Cu3In2GaSe6 (P-4m2) (+0.5% biaxial strain in the (001) plane) was studied in PBE0, where its calculated band gap equals 1.40 eV. Within PBE, Ca2V2O5 (Pbam) (remark: not the ground state) is found to have a volume of 11.9 Å³/atom. GeSi₃O₈ (No. 143) (+1.6% uniaxial strain parallel to [0001]) was studied in PBEsol, where its volume equals 16.3 Å³/atom. Within PET-OMat-S (machine-learned potential), CoPt₃Ni₂Cu₆ (No. 25) is found to have a lowest optical phonon at the zone centre (negative if imaginary) of 40.80 cm⁻¹. Measurements on SrSi2 (I41/amd) find a volume of 22.63 Å³/atom (diffraction). Within PBE, tetragonal SrSi₂ is found to have a volume of 22.9 Å³/atom. Co₂NiCu (No. 160) was studied in SCAN (remark: doubtful: it includes the strain energy of another functional's geometry), where its formation energy equals 0.03 eV/atom. Within optB88-vdW, Cu₂Ga₂SSe₃ (No. 156) (remark: doubtful) is found to have a density of states within about 0.2 eV of the Fermi level of 0.301 states/eV per atom. PtAgSn₂ (No. 164) (using the PtCuSn₂ cell parameters) was studied in PBEsol+SOC, where its density of states within about 0.2 eV of the Fermi level equals 0.413 states/eV per atom and its mean Fermi velocity equals 8.144 10⁵ m/s. PbSiCSn (No. 160) (using the GeSiCSn cell parameters) was studied in PBE+rVV10L, where its calculated band gap equals 0.00 eV. Within PBE, 2H-SiGe is found to have an energy relative to the R3m structure of 15.33 meV/atom. Within PET-OMat-S (machine-learned potential), In₄Ga₂P₃As₃ (No. 8) is found to have a lowest optical phonon at the zone centre (negative if imaginary) of 45.60 cm⁻¹. Measurements on Al0.25Ga0.75N (alloy, amorphous) find an optical gap of 4.1 eV (film, from transmission cutoff near 300 nm, UV-visible transmission). Within GW (G0W0 from PBE), Ga₃AlN₄ (No. 215) is found to have a calculated band gap of 3.66 eV. Within PBEsol, MnFe₃ (No. 166) (ε_biax = +1% in the (11-20) plane) is found to have a density of states within about 0.2 eV of the Fermi level of 1.183 states/eV per atom, a mean Fermi velocity of 2.654 10⁵ m/s, a spin polarisation near the Fermi level of 51.98 %, a largest spin moment on one atom of 2.066 μB and a mean in-plane stress, positive in tension of 4.265 GPa. Li₂TaNbO₆ (No. 148) (ε_biax = +2.4% in the (0001) plane) was studied in PBE, where its calculated band gap equals 2.79 eV. HfPtS₄ (No. 10) (+0.8% uniaxial strain parallel to [001]) was studied in HSE06@PBE, where its calculated band gap equals 1.30 eV. Within PBE, Pt₃NiGeSi₃ (No. 6) (ε_biax = +1.6% in the (001) plane) is found to have a longest distance from Pt to its first shell of neighbours of 2.976 Å and a strain normal to the (001) plane of -1.654 %. Within Stillinger-Weber (force field), HgZnTe₂ (No. 156) is found to have a volume of 30.9 Å³/atom. MnFe₂Ni₃ (No. 10) was studied in PBE, where its net magnetic moment equals 1.75 μB/atom. Within PBEsol, SiSn (No. 221) is found to have a mean Fermi velocity of 13.64 10⁵ m/s and an energy relative to the P-3m1 structure of 163.6 meV/atom. NaAgH2O2 (Pma2) (+1.2% biaxial strain in the (010) plane) was studied in PBEsol, where its volume equals 10.3 Å³/atom. When W (bcc, Im-3m) is measured, the density is 19.3 g/cm³ (wire). When W (γ (fcc, A1), Fm-3m) is measured, a = 4.13 Å (film, 298 K). Within PBE, fcc W is found to have a density of 18.52 g/cm³, a mean distance to the nearest neighbour of 2.857 Å, a lattice constant a of 4.040 Å and a mean distance from the W site to its 12 nearest neighbours of 2.857 Å. Ag4PbP10 (R3m) was studied in PET-MAD-S 1.6 (machine-learned potential), where its lowest optical phonon at the zone centre (negative if imaginary) equals 40.43 cm⁻¹. Within LDA, Cs2LiInI6 (P4/mmm) (remark: doubtful) is found to have a density of states within about 0.2 eV of the Fermi level of 0.160 states/eV per atom. Si₅GeN₈ (No. 6) (ε_biax = +1.5% in the (001) plane) was studied in GFN1-xTB (tight binding), where its volume equals 11.8 Å³/atom. NbMoSe₂Te₂ (No. 156) was studied in LDA, where its volume equals 22.9 Å³/atom. Within PBEsol, SnWO₅ (No. 6) (remark: doubtful) is found to have a mean electron effective mass of 0.45 m_e. anti-Ruddlesden–Popper Ba4As2O (I4/mmm) was studied in PBEsol+D3, where its volume equals 31.7 Å³/atom. A two-dimensional (2D) nanosheet of WMoTe₄ was studied in MACE-MPA-0 (machine-learned potential), where its mean in-plane Young's modulus of the sheet equals 70.30 N/m. AlCNi₃ (No. 221) (ε_biax = -2.25% in the (001) plane) was studied in MACE-MPA-0 (machine-learned potential), where its energy relative to the unstrained cell equals 13.37 meV/atom and its mean in-plane stress, positive in tension equals -9.341 GPa. Within vdW-DF-cx, CsCdSb (No. 129) is found to have a density of states within about 0.2 eV of the Fermi level of 0.093 states/eV per atom, a shear modulus (Hill average) of 11.19 GPa, a Young's modulus (Hill average) of 28.60 GPa, an elastic constant C11 of 42.58 GPa, an elastic constant C12 of 9.60 GPa and an elastic constant C13 of 14.06 GPa. Within MACE-MPA-0 (machine-learned potential), ScYTi2O6 (R32) (at 4.5 GPa) is found to have a volume of 11.1 Å³/atom. Within PBE, HfTiSn₂O₈ (No. 156) (+1% uniaxial strain parallel to [0001]) is found to have a calculated band gap of 3.67 eV.